hybrid DFT (HSE06) run on CuC2N3 [Pnma], +1% biaxial strain in the (001) plane (remark: doubtful: it relaxed to a cell whose proportions differ from the given one's by over 8%) finished: calculated VBM–CBM gap = 4.70 eV
rigid-ion Morse (force field) run on rock-salt CaO [Fm-3m] finished: volume = 13.6 Å^3/atom; vs experimental value: volume 13.91 Å³/atom (diffraction)
PET-OMAD-S (machine-learned potential) run on intermetallic Mg3PtPd8 [R-3m] (remark: without LO-TO splitting) finished: top zone-centre optical mode = 323 1/cm
GW (G0W0@PBEsol) run on demicheleite-(Br) (BiBrS) finished: calculated lowest direct bandgap = 2.754 eV; vs experimental value: BiBrS (Pnma): smallest direct gap 1.97 eV (nanostructure, diffuse reflectance)
DFT (PBEsol) run on Mn4Se3S [P-43m], on the lattice of Mg4Se3S finished: bulk elastic modulus = 39 GPa
v2-sregTM run on intermetallic Cu6CoNi [P-6m2] finished: magnetic moment = 0.20 μB per atom
TASK run on AcBa2Cl2LaO4 [Amm2] finished: calculated VBM–CBM gap = 5.54 eV
HSEsol run on lutetium chromium aluminum oxide (LuCr2AlO6) [R3], on the lattice of ScCr2AlO6 finished: elastic stiffness coefficient c44 = 137.8 GPa, largest atomic spin magnetic moment = 2.558 Bohr magnetons, polycrystalline Poisson's ratio ν (Hill average) = 0.312, isotropic aggregate V_P = 7.779 km s⁻¹, polycrystalline shear wave velocity = 4.063 km s⁻¹, Debye temperature Θ_D from the average sound velocity = 636.6 K
PET-OMat-S (machine-learned potential) run on Co4GePd4Si3 [Pm] finished: bulk elastic modulus = 174 GPa
WC run on samarium aluminum hydride (SmAlH6) [R-3m] finished: average DOS within approximately ±0.2 eV of the Fermi level = 0.606 states/eV per atom, spin polarization near the Fermi level = 100 %, largest atomic spin magnetic moment = 5.223 Bohr magnetons
optPBE-vdW run on Cr3Co4 [I4/mmm] finished: average DOS within approximately ±0.2 eV of the Fermi level = 1.514 states/eV per atom, spin polarization near the Fermi level = -29.93 %, largest atomic spin magnetic moment = 1.364 Bohr magnetons
SevenNet-0 (machine-learned potential) run on intermetallic TiTa2Nb6 [P-31m] finished: Hill-averaged shear modulus G_H = 7.78 GPa, Hill-averaged Young's modulus = 22.95 GPa, elastic stiffness coefficient c11 = 172.9 GPa, elastic stiffness coefficient c12 = 154.2 GPa, elastic stiffness coefficient c13 = 170.0 GPa, elastic stiffness coefficient c33 = 179.8 GPa
B1WC run on GeSSe3Sn [P2_1/m], +3% biaxial strain in the (100) plane finished: calculated lowest direct bandgap = 1.317 eV
SevenNet-0 (machine-learned potential) run on intermetallic EuMg5Ga2 [Immm] finished: ΔH_f = -0.21 eV atom⁻¹
DFT (r2SCAN) run on Cr3AlN2 [P63/mmc] finished: magnetic moment = 1.21 μB per atom
AM05 run on Re5Fe [Cmmm] finished: magnetic moment = 0.19 μB per atom